## CrAlF6 (P4/mmm), spins parallel
r²SCAN results
theoretical band gap Eg: 2.3 eV

## tetragonal VIr4Pd3 intermetallic (I4/mmm)
HSE06 results
theoretical band gap Eg: 0.0 eV

## orthorhombic BaCaPb intermetallic (Pnma)
HSE06 results
theoretical band gap Eg: 0.6 eV

## trigonal Fe6SiC2F6 (P-31m)
rev-vdW-DF2 results
theoretical band gap Eg: 0.0 eV

## monoclinic C12H12S4 (P21/c), pressure: 3 GPa
DD-RSH-CAM results
theoretical band gap Eg: 2.8 eV

## orthorhombic carbon ditelluride (CTe2) (Pbcn)
DD-RSH-CAM results
theoretical band gap Eg: 1.6 eV

## orthorhombic barium nitride (Ba3N) (Cmme)
HSEsol+SOC results
theoretical band gap Eg: 0.0 eV
expt.: Ba3N (P63/mcm): band gap 0 eV (metallic, no gap)

## WSBr4 (P-1), at 1 GPa
DD-r2SCANH results
theoretical band gap Eg: 2.5 eV

## rhombohedral common salt (NaCl) (R3m), biaxially strained by +3% in the (11-20) plane, cell otherwise fixed
PBEsol results
theoretical band gap Eg: 4.7 eV
expt.: unstrained NaCl (Fm-3m): band gap 8.6 eV (298 K)

## rhombohedral barium aluminum titanium oxide (BaAl2TiO6) (R3), R3 configuration, 33% heteroatomic pairs
r²SCAN results
theoretical band gap Eg: 0.7 eV

## WMo2ReS8, sheet, +1% uniaxial strain along a shortest lattice vector
r²SCAN results
theoretical band gap Eg: 0.0 eV

## C7H9NO2S (P1), at 1 GPa
SCAN+rVV10 results
theoretical band gap Eg: 4.3 eV